Al8AsP3Sb4 in R3m, at 4.5 GPa / GLLB-SC / computed band gap 0.8 eV
ZnCdO2 in P3m1, on the lattice of MgZnO2 / r2SCAN / computed band gap 0.4 eV
CrMgO4 in I41/amd / HSE06 / computed band gap 3.3 eV
In3Pd4Au in P-6m2, on the lattice of AuAg4In3 / optB88-vdW / computed band gap 0.0 eV
zinc-blende CdS / GW (G0W0@PBE) / computed band gap 1.8 eV [expt.: band gap = 2.42 eV (sphalerite, 298 K)]
MgCdSe2 in P3m1 / HSE06@PBE / computed band gap 2.2 eV
Al5Cu3AuAg in Cm / PBE / computed band gap 0.0 eV
w-BN in P63mc / HSE06 / computed band gap 6.6 eV [expt.: BN (hexagonal (h-BN), P63/mmc): band gap = 5.8 eV (reflection)]
Sn4Ge4SeTe7 in Cm, -2.25% biaxial strain in the (100) plane / PBEsol / computed band gap 0.0 eV
Ge2SiN4 in Cc, +1.2% shear strain between [100] and [010] / HSE06@PBE / computed band gap 3.8 eV
tetragonal perovskite TiBaO3 / GW (G0W0@PBEsol) / computed band gap 3.4 eV [expt.: band gap = 3.25 eV]
Sc2CuO3S in P-6m2 / PBE / computed band gap 0.0 eV
Hf2CaBaO6 in Pm, +2.25% uniaxial strain along [010], other dimensions held / HSE06@PBE / computed band gap 5.2 eV
SiAl in Cmmm, on the lattice of GeAl / PBEsol / computed band gap 0.0 eV
rock-salt CsCl in Fm-3m / HSE06@PBE / computed band gap 6.3 eV [expt.: CsCl (Pm-3m): band gap = 8.2 eV]
Zr2SrBaO6 in P4/mmm / PBEsol / computed band gap 3.2 eV
Al3As2Sb in Imm2, +2% uniaxial strain along [010], other dimensions held / PBE / computed band gap 1.0 eV
Ru5W4Ti in P4/mmm, on the lattice of TiNb4Ru5 / vdW-DF2 / computed band gap 0.0 eV
GaSe, two-dimensional crystal, on the lattice of GaS / RPBE+D3+SOC / computed band gap 2.0 eV
YScGaN3 in P3m1, on the lattice of YScInN3 / HSE06 / computed band gap 2.0 eV
Ni3Ag2CuSn2 in Pmm2, +1% biaxial strain in the (001) plane / PBEsol / computed band gap 0.0 eV
NaSbO3 in P4/mbm, at 8 GPa / HSE06@PBE / computed band gap 3.1 eV [expt.: NaSbO3 (ilmenite, R-3) at ambient pressure: band gap = 3.6 eV]
MnCo7 in P4/mmm, +1% biaxial strain in the (110) plane / PBE / computed band gap 0.0 eV
InPd5As in P4/mmm / LDA / computed band gap 0.0 eV
RbKS3 in Cmc21 / rSCAN / computed band gap 1.6 eV
ScAlN2 in P3m1, at 6 GPa / HSE06 / computed band gap 4.5 eV
Cu6B2C3O3 in Pmm2 / optB86b-vdW / computed band gap 0.0 eV
Ga2PAs in Cm, +3.6% biaxial strain in the (010) plane, other dimensions held / PBEsol (remark: doubtful: the gap is so narrow that the bands may be crossed or inverted) / computed band gap 0.1 eV [expt.: unstrained Ga2PAs (alloy, F-43m): band gap = 2.0 eV (300 K)]
WSSe in R3m, on the lattice of ReSSe / optB88-vdW / computed band gap 1.0 eV [expt.: WSSe (R3m): optical gap = 1.84 eV (film, 1 layer, photoluminescence band centre)]
Sc2O2Te in I4/mmm, +2% uniaxial strain along [001] / PBEsol (remark: doubtful: the gap is so narrow that the bands may be crossed or inverted) / computed band gap 0.0 eV
double perovskite TiCa2SiO6 / r²SCANh / computed band gap 3.6 eV
Y2Sc3In2N7 in R3m, +0.5% biaxial strain in the (0001) plane / PBEsol / computed band gap 0.8 eV